First-principles data

NW [Pnma] by HSE → bulk modulus B_0 393 GPa; vs expt.: NW (P-6m2): bulk modulus = 342 GPa (powder, hydrostatic volume compression)
rock salt SZn, (001) in-plane biaxial strain of -0.8% by r²SCAN → volume 16.1 Å^3/atom; vs expt.: unstrained SZn (4-layer polytype, P63mc): volume = 19.81 Å³/atom (diffraction)
HgS4SnZn2 [I-42m] by GGA-PBEsol (remark: doubtful) → CBM effective mass 0.60 m₀
NaCl-type GaP by GGA-PBEsol → volume 16.5 Å^3/atom; vs expt.: GaP (F-43m): volume = 20.24 Å³/atom (diffraction)
Al2LuPd5 [I4/mmm] by HSE (remark: doubtful: it includes the strain energy of another functional's geometry) → ΔH_f -1.13 eV/atom
Co6MoNb [P4/mmm] by r²SCAN → elastic stiffness constant C13 189.8 GPa, elastic stiffness constant C33 297.4 GPa, elastic stiffness constant C44 148.3 GPa, maximum local spin moment 1.636 Bohr magnetons, ν_H 0.304, aggregate compressional wave velocity V_P 6.069 km s⁻¹
BaLi2Si [P63/mmc] by HSE → DOS near E_F (about ±0.2 eV) 0.124 states/eV per atom
As2BaZr [P63/mmc], (10-10) in-plane biaxial strain of -1% by r²SCAN → c lattice constant 14.67 Å, density 5.929 g/cm³, mean nearest-neighbor separation 2.886 Å, shortest As–neighbor distance in the first coordination shell 2.774 Å, distance from As to its farthest first-shell neighbor 2.790 Å, out-of-plane strain ε_⊥ for the (10-10) orientation 0.846 %
F2I4K2Pb [I4/mmm] by DFT-LDA (remark: doubtful: it includes the strain energy of another functional's geometry) → ΔH_f -1.57 eV/atom
AuBa5Zn4 [P4/mmm] by GGA-PBEsol (remark: without LO-TO splitting) → highest phonon wavenumber at q = 0 (without LO–TO splitting) 105 1/cm
Co6Mn [C2/m] by PBEsol+DMFT → max. long-lived d moment (PM state) 1.308 Bohr magnetons, maximum equal-time d-shell moment 2.436 Bohr magnetons, effective mass enhancement 1.970
CuFe2Si [Fm-3m] by MACE-MPA-0 (machine-learned potential) → aggregate compressional wave velocity V_P 5.687 km s⁻¹, polycrystalline transverse sound velocity 2.419 km s⁻¹, Θ_D (elastic) 364.8 K
Au4Nb [R-3m] by HSE → DOS near E_F (about ±0.2 eV) 0.364 states/eV per atom
BaLaMn2S5 [P4/mmm] by GGA-PBEsol → volume 21.4 Å^3/atom
AgSi2Zr [P4/nmm] by HSE → bulk modulus B_0 127 GPa
Ge3Ru8SnZr4 [Pm-3m], with the lattice vectors of Ti4Ru8SnGe3 by HSE → calculated VBM–CBM gap 0.69 eV
SrTlO6I [P312] by optB88-vdW → CBM effective mass 0.40 m₀
NiPdPt5Si2 [I-4m2], +1% (001) biaxial strain, out-of-plane dimension fixed by PET-MAD-S 1.6 (machine-learned potential) → strain energy 3.928 meV per atom, mean in-plane normal stress in the tension-positive convention 3.825 GPa
LaYO3 [R-3], -1.5% biaxial strain in the (11-20) plane by GGA-PBEsol → strain energy 3.806 meV per atom, mean in-plane normal stress in the tension-positive convention -2.631 GPa
FeSi [Pm-3m], -1% uniaxial strain along [001] by GGA-PBEsol → calculated VBM–CBM gap 0.00 eV; vs expt.: FeSi (cubic): band gap = 0.06 eV (approximate, at or below 100 K; gap disappears on warming)
Cd2N4VW [P-6m2] by PET-OMat-S (machine-learned potential) → volume 11.2 Å^3/atom
Pt5Rh [P4/mmm], (001) in-plane biaxial strain of +3% by r2SCAN-L → DOS near E_F (about ±0.2 eV) 1.871 states/eV per atom
C10H4N2S2 [P21/c], (010) in-plane biaxial strain of +2% by PET-OMat-S+D3(BJ) (machine-learned potential) → volume 12.4 Å^3/atom; vs expt.: unstrained C10H4N2S2 (P21/c): volume = 12.86 Å³/atom (293 K, diffraction)
CaIrGeSn [Cmc21], at 2 GPa by GGA-PBEsol → volume 19.6 Å^3/atom
Co8Ta2TiW [P-4m2], at 4 GPa by GGA-PBEsol → optical reflectivity at a wavelength of 589 nm 63.23 %, real part of the complex refractive index at 589 nm 2.727, absorption index k at 589 nm 3.972, real part of the complex refractive index at 193 nm 1.246, absorption index k at 193 nm 2.525
MoCr5 [Cmmm] by r²SCAN (remark: doubtful: a missing or small moment may come from starting with too little spin, or none) → ΔH_f 0.29 eV/atom
BaWO3 [Pm-3m] by GGA-PBEsol → ΔH_f -2.51 eV/atom
NbTiN [P4/nmm] by GGA-PBEsol → bulk modulus B_0 214 GPa
CuGe2O5 [P-1], on the lattice of CdGe2O5 by HSE → maximum local spin moment 0.779 Bohr magnetons
H-type La2O7Si2, +1.5% uniaxial deformation along [010], cell otherwise fixed by GGA-PBEsol → calculated smallest valence-to-conduction band gap at the same k-point 4.822 eV
MgSn2O3 [P3m1] by OFR2 → volume 17.5 Å^3/atom
AuBiRb2 [Cmcm] by PET-OMat-S (machine-learned potential) → frequency of the lowest Γ-point optical mode (negative values denote imaginary frequencies) 24.93 1/cm